Calculations on the (010) surface of BiBO3 (space group P21/c) (against: water) with band alignment (HSE06, as a correction to r2SCAN+rVV10) (remark: about 1.0 eV less on a face of like energy) yield a VBM offset below the O₂/H₂O redox level at pH 7 (HSE06) of 1.23 eV and a limiting margin by which the HSE06 band edges straddle the water redox potentials at pH 7 of 1.23 eV.
With r²SCAN, we obtain for cubic vacancy-ordered double perovskite rubidium hexaiodostannate a volumetric mass density of 4.36 g/cm3, an energy relative to competing phases of 10 meV per atom and a cohesive energy Ec of 2.38 eV/atom.
Calculations on the (203) surface plane of MnFe2Co3 intermetallic (space group P4/mmm, tetragonal) with r²SCAN yield a surface energy of 2.8 J/m^2.
With PBEsol ΔSCF, scaled to measurement, we obtain for α-strontium phosphate (space group R-3m, rhombohedral) an estimated E_abs (Ce³⁺, lowest 4f→5d) of 4.39 eV.
Calculations on W4CuLa2NaO16 (space group P1, triclinic) with HSE06 yield a formation energy per atom of -2.4 eV/atom.
Calculations on interstitial N in ZrTiN (space group Pmmn) with r²SCAN yield an E_bind (single N interstitial) of 3.72 eV, a relaxation volume of one N interstitial of -1.6 Å^3 and a change in total cell magnetisation on addition of one nitrogen atom of 0.00 Bohr magnetons.
Calculations on Mg5AgGa2 intermetallic (space group Pbam, orthorhombic) with r²SCAN yield a G-modulus of 19 GPa and a Young's modulus (Y) of 51 GPa.
With r²SCAN, we obtain for TiTa5C6 (titanium tantalum carbide) (space group C2/m, monoclinic) a volumetric mass density of 12.94 g/cm3, an energy relative to competing phases of 0 meV per atom, a cohesive energy Ec of 8.29 eV/atom and an electronic DOS g(EF) of 0.31 per eV per atom.
Calculations on Al2GeS (space group I-42d, tetragonal) with rev-vdW-DF2 yield a volumetric mass density of 2.97 g/cm3 and an energy relative to competing phases of 35 meV per atom.
Calculations on Ti2Ga intermetallic (space group P6_3/mmc, hexagonal) with r²SCAN yield a mean atomic volume of 16 Å^3/atom. Experiment gives Ti2Ga (P63/mmc) a volume of 16.15 Å³/atom (diffraction).
Calculations on Ta6S (space group P-1) with r²SCAN yield a G-modulus of 80 GPa and a Young's modulus (Y) of 212 GPa.
Calculations on Be16Zn15GeSe32 (space group I-4, tetragonal) (spin-restricted) with B3LYP yield a formation energy per atom of -0.9 eV/atom.